Benchmark for Na9ScMo6O24 (R-3)

### Volume
| source | value | notes |
|---|---|---|
| r²SCAN | 15.36 Å³/atom | calculated |
| lab | 15.60 Å³/atom | 295 K, diffraction |